Simulation summary

Compound	Symmetry	System	measured	Theory	Mean atomic volume [Å^3/atom]
RuPtCu2Al2	Fmm2	-	-	PBEsol	13.8
Sn2Pd3Ag3	#160	-	-	PBEsol	16.7
Cu2NiBa	#160	-	-	MACE-MPA-0 (machine-learned potential)	21.7
Cr5Ta3	#65	+3% uniaxial strain along [010]	-	PET-OMAD-S (machine-learned potential)	13.7
Hg5PbS3Se3	P3m1	-	-	r2SCAN	29.2
AlBSb2	#160	-	-	PET-MAD-S 1.6 (machine-learned potential)	23.6
CdSnSTe	Cm	at 1.5 GPa	-	PBEsol	24.4
BaPdZn3	Pm-3m	-	-	HSE06	23.9
AlTi5	#65	-1.6% biaxial strain in the (001) plane	-	PBEsol	16.1
sodium carbonate (Na2CO3)	#194	-0.5% biaxial strain in the (0001) plane	unstrained Na2CO3 (C2/m): volume 11.56 Å³/atom (295 K, diffraction)	BEEF-vdW	12.7
RbCaH3	Pm-3m	+0.8% biaxial strain in the (001) plane	unstrained RbCaH3 (Pm-3m): volume 18.80 Å³/atom (diffraction)	PBEsol	18.1
Sc2CS	#166	-	-	PBEsol	14.8
NiAs-type barium oxide	#194	-	-	LDA	19.6
CuFeO3	#148	-	-	PBEsol	9.2
palmierite-type Ba3Nb2O8	R-3m	-	volume 17.29 Å³/atom (diffraction)	SevenNet-0 (machine-learned potential)	18.2
Fe2Co2Al3Si	P4/mmm	P4/mmm order with 17% unlike pairs	-	PET-OMat-S (machine-learned potential)	11.5